Calculated properties

At the MACE-MPA-0 (machine-learned potential) level, ordered Ge0.125Si0.875 in #12 ((010) in-plane biaxial strain of +1.5%) shows a mean atomic volume of 21.2 Å^3/atom. Experiment gives PdAl (phase not stated) a formation enthalpy of -180 kJ/mol, or -0.95 eV/atom. At the r2SCAN level, B2 PdAl in #221 shows an E_form of -0.90 eV per atom. According to bond-order (force field), ordered CdSe0.5Te0.5 in #156 ((0001) in-plane biaxial strain of +2.25%, no out-of-plane cell relaxation) (remark: without LO-TO splitting) has an ω_max(Γ) of 204 cm-1. At the r2SCAN level, FeSi-type RuSi ((001) in-plane biaxial strain of +0.75%) shows a mean atomic volume of 13.1 Å^3/atom. At the MACE-MPA-0 (machine-learned potential) level, hcp Ru in #194 ((11-20) in-plane biaxial strain of -2.4%) shows a wavenumber of the lowest-lying optical phonon at the Brillouin zone centre (negative if imaginary) of 197.6 cm-1. At the PET-OMat-S (machine-learned potential) level, Zr3Ag3Au2 in #25 shows a wavenumber of the lowest-lying optical phonon at the Brillouin zone centre (negative if imaginary) of -54.49 cm-1. According to rev-vdW-DF2, TiWS2Te2 in #187 (under an applied pressure of 1 GPa) has a mean atomic volume of 21.0 Å^3/atom. According to PBEsol, Sc2GaAlO6 in #146 (under an applied pressure of 5 GPa) has a volume change of -2.554 %. As measured, HfO2 (phase not stated) has a formation enthalpy of -266 kcal/mol (298 K). According to SCAN, HfO2 in #29 (remark: doubtful: it includes the strain energy of another functional's geometry) has an E_form of -3.90 eV per atom. According to r2SCAN, Ba2AlTaO6 in Fm-3m has a conduction-band effective mass of 0.93 m0. At the PBE level, Li2NbBiO6 in R-3 (+0.75% biaxial strain in the (0001) plane) shows a static relative permittivity of 49.2. According to LDA, HfZrS4 in P-3m1 (+4.5% biaxial strain in the (0001) plane) (remark: without LO-TO splitting) has an ω_max(Γ) of 309 cm-1. According to GFN1-xTB (tight binding), ordered Ga1.5Al0.5O3 in #8 ((001) in-plane biaxial strain of -1.6%) has a mean atomic volume of 10.9 Å^3/atom. According to r2SCAN, Nb4AlC3 in P63/mmc (+0.75% uniaxial strain along [1-100]) has a density of states N(E) averaged over approximately EF ± 0.4 eV of 0.278 states/eV per atom. In the lab, Bi2Te2S (R-3m) shows a volume of 32.29 Å³/atom (diffraction). At the MACE-MPA-0+D3(BJ) (machine-learned potential) level, Bi2Te2S in R-3m shows a mean atomic volume of 30.9 Å^3/atom. At the PBE+D3(BJ) level, Sc2CuS3Se in #187 (ε_[11-20] = +1.5%, uniaxial) shows a density of states N(E) averaged over approximately EF ± 0.2 eV of 0.329 states/eV per atom, a spin polarization near EF of -45.29 %, a largest local magnetic moment (spin contribution) of 0.151 Bohr magnetons, an elastic strain energy of 1.140 meV/atom and a σ (uniaxial, tension positive) of 1.234 GPa. According to PET-OMAD-S (machine-learned potential), Zn3GaN in #221 has a bulk modulus of 98 GPa. When Nb2O5 (phase not stated) is measured, the band gap is 3.4 eV (approximate). At the PBE+D3(BJ) level, R-Nb2O5 in C2/m shows a calculated band gap Eg of 2.82 eV. At the LDA level, PbCdTe2 in #166 ((0001) in-plane biaxial strain of +0.75%) shows a mean atomic volume of 29.7 Å^3/atom. According to LDA, MnCdSb2S2 in #6 has an average Mn-site bond length (6 nearest neighbors) of 2.434 angstrom. In experiments on TaB (Cmcm), the volume is 11.21 Å³/atom (diffraction). At the rev-vdW-DF2 level, TaB in #225 shows a mean atomic volume of 12.1 Å^3/atom. At the PBEsol level, Nb2CS in #194 (same cell size and shape as Zr2CS) (remark: doubtful) shows a density of states N(E) averaged over approximately EF ± 0.2 eV of 0.479 states/eV per atom. At the EAM (force field) level, Co2CuAl in #187 shows a bulk modulus of 99 GPa. At the PBEsol level, PbSnSbCl in #160 ((0001) in-plane biaxial strain of +2%, no out-of-plane cell relaxation) (remark: without LO-TO splitting) shows an ω_max(Γ) of 125 cm-1.